Computed values

Within DSH, orthorhombic InB4N5 (Imm2, No. 44) is found to have a theoretical Eg of 3.77 eV.
B2 CoAl (Pm-3m) (+3% biaxial strain in the (111) plane) was studied in AM05, where its average volume per atom equals 11.8 A^3/atom.
In experiments on MoN (P63mc), the shear modulus is 190 GPa (ultrasonic sound velocities). Within DFT-PBEsol, WC-type MoN is found to have a density of electronic states g(E) within roughly 0.2 eV on either side of the Fermi level of 0.532 states/eV per atom, a ⟨vF⟩ of 6.421 10⁵ m/s, a Hill-averaged shear modulus GH of 186.2 GPa, a Young's modulus E in the Hill approximation of 479.9 GPa, a single-crystal elastic constant C11 of 650.8 GPa and a single-crystal elastic constant C12 of 192.4 GPa.
Within DFT (LDA), tetragonal Ti2PdCoZn2In2 (P-4m2, No. 115) is found to have a density of electronic states g(E) within roughly 0.2 eV on either side of the Fermi level of 0.362 states/eV per atom.
Within DFT-r2SCAN, hexagonal WCo5 (P-62m, No. 189) is found to have a magnetization M of 1.06 μB per atom.
monoclinic PbSiGe2 (C2/m, No. 12) was studied in r²SCAN+rVV10, where its enthalpy of formation equals 0.20 eV/atom.
Within DFT (LDA), monoclinic In2SeS (Cm, No. 8) is found to have a theoretical Eg of 1.04 eV.
rhombohedral Na3AuSe2 (R-3c, No. 167) was studied in DFT-PBEsol, where its softest optical mode frequency at q = 0 (negative if unstable) equals 49.44 cm-1, its orientationally averaged electronic relative permittivity εr,∞ equals 4.954, its n∞ (orientational average) equals 2.226 and its double refraction (ne − no) equals 0.553.
tetragonal Rb2MgSiTe4 (I-42m, No. 121) was studied in MACE-MPA-0 (machine-learned potential) (remark: without LO-TO splitting), where its highest-frequency Γ mode without LO–TO splitting equals 339 cm-1.
YScAg4 (Cmmm) was studied in DFT-PBEsol, where its average volume per atom equals 19.3 A^3/atom.
orthorhombic SiTeS (Ima2, No. 46) was studied in optPBE-vdW, where its bulk modulus equals 12 GPa.
rhombohedral Cd4Zn3S5Te2 (R3m, No. 160) (pressure: 1.5 GPa) was studied in DFT-HSE06, where its average volume per atom equals 24.9 A^3/atom.